DFT results

Crystal, Space group, Case, Method, Remark, Result, experiment
MgZnO₂, #160, -, LDA, -, direction-averaged optical dielectric constant 3.912, -
HfTiSe4, P21/m, P21/m order with 25% unlike pairs, PBEsol+SOC, doubtful: it includes the strain energy of another functional's geometry, formation enthalpy -1.11 eV atom⁻¹, -
SiSn, #186, -, PBEsol, -, density ρ 4.537 g cm⁻³; average nearest-neighbor distance 2.590 Å; lattice parameter a 4.223 Å; cell length c 6.958 Å; average of the 4 shortest interatomic distances from the Sn site 2.594 Å, -
Li₂TaNbO₆, #146, +1.6% uniaxial strain along [0001], HSE06@PBE, -, calculated Eg^dir 5.460 eV, -
PtCo₂Al₆, #123, at 2 GPa, PBEsol, -, N(E) within ~0.2 eV of EF 0.504 states/eV per atom, -
TiV2RuO6, R3, -, r2SCAN, -, formation enthalpy -2.45 eV atom⁻¹, -
RhCo₃Ni₄Al₈, #123, +1.2% uniaxial strain along [001], LDA, -, N(E) within ~0.4 eV of EF 0.497 states/eV per atom; elastic strain energy 0.339 meV/atom; uniaxial normal stress (compression negative) 0.954 GPa, -
WTiGe2, Pmm2, -, PET-MAD-S 1.6 (machine-learned potential), -, formation enthalpy -0.11 eV atom⁻¹, -
TaWMoS6, -, "sheet, +2.4% biaxial strain in its plane", r2SCAN+SOC, -, calculated energy band gap 0.00 eV, -
Ruddlesden-Popper Sr₂MnO₄, -, -, PBEsol, -, formation enthalpy -2.58 eV atom⁻¹, -
W₂Mo₂SeTe₇, #156, -, rev-vdW-DF2, -, formation enthalpy -0.20 eV atom⁻¹, -
NiFe, Fmmm, +2% uniaxial strain along [100], EAM (force field), -, average volume per atom 11.3 Å³ per atom, unstrained NiFe (P4/mmm): volume = 11.49 Å³/atom (diffraction)
SiGe, #15, at 1 GPa, r2SCAN, -, hole effective mass (harmonic mean over directions) 0.162 m₀, -
InGa4AlAs6, P3m1, -, r2SCAN, -, formation enthalpy -0.44 eV atom⁻¹, -
ScYO₃, #156, -, PBE, -, ε(0) 24.5, ScYO3 (amorphous): static permittivity = 17 (film)
B2 ZrRu, -, -, vdW-DF-cx, -, N(E) within ~0.2 eV of EF 0.301 states/eV per atom; Hill shear modulus 85.60 GPa; VRH-averaged elastic modulus E 224.5 GPa; elastic stiffness coefficient c11 353.8 GPa; elastic stiffness coefficient c12 120.5 GPa; elastic stiffness coefficient c44 69.45 GPa, -